Simulation summary

We ran vdW-DF-cx on Ti2S3Se (space group Pm) and found that its cell volume per atom is 19.6 Å^3/atom.
We ran DFT-PBEsol on Mo2AlRh (space group I4/mmm) and found that its cell volume per atom is 14.4 Å^3/atom.
We ran hybrid DFT (HSE06) on orthorhombic Mo3W2 (space group Fmmm, orthorhombic) and found that its cell volume per atom is 15.6 Å^3/atom.
When Zn2Ge2P2SbAs (space group P1) (+2.4% biaxial strain in the (001) plane) is calculated with DFT-PBEsol, the cell volume per atom is 22.7 Å^3/atom.
When tetragonal CuH4WNS4 (space group I-4, tetragonal) is calculated with rVV10, the cell volume per atom is 16.0 Å^3/atom.
When tetragonal AlNi2Mo (space group P4/mmm, tetragonal) is calculated with BLYP, the cell volume per atom is 13.1 Å^3/atom.
We ran DFT-PBEsol on tetragonal PtBaNa2O4 (space group I-4m2, tetragonal) and found that its cell volume per atom is 15.0 Å^3/atom.
We ran MACE-MPA-0 (machine-learned potential) on tetragonal diindium pentatelluride (space group I4/m, tetragonal) and found that its cell volume per atom is 36.8 Å^3/atom. In the lab, In2Te5 (C2/c) shows a volume of 35.19 Å³/atom (diffraction).
We ran hybrid DFT (HSE06) on orthorhombic perovskite bismuth indate (space group Pna2_1, orthorhombic) (+1.5% biaxial strain in the (010) plane) and found that its cell volume per atom is 14.4 Å^3/atom. Experimentally, unstrained BiInO3 (Pna21) has a volume of 13.99 Å³/atom (diffraction).
We ran PET-OMAD-S (machine-learned potential) on monoclinic VLiF6 (space group C2/m, monoclinic) (+2.4% uniaxial strain along [001]) and found that its cell volume per atom is 13.7 Å^3/atom.
When B1 strontium oxide (at 8 GPa) is calculated with rigid-ion Morse (force field), the cell volume per atom is 15.6 Å^3/atom. Experimentally, SrO (Fm-3m) at ambient pressure has a volume of 17.18 Å³/atom (diffraction).
When FrBiCl6 (space group R-3) is calculated with DFT-PBEsol, the cell volume per atom is 31.5 Å^3/atom.
When rhombohedral Ga2InB2P5 (space group R3m, rhombohedral) is calculated with r²SCAN+SOC, the cell volume per atom is 17.7 Å^3/atom.
We ran B3LYP+SOC on tetragonal HgMgTe2 (space group P-4m2, tetragonal) and found that its cell volume per atom is 36.0 Å^3/atom.
When tetragonal IrMoSr (space group P4/nmm, tetragonal) is calculated with DFT (LDA), the cell volume per atom is 23.0 Å^3/atom.
We ran DFT (r2SCAN) on tetragonal Pt3W (space group I4/mmm, tetragonal) (at 5 GPa) and found that its cell volume per atom is 15.0 Å^3/atom.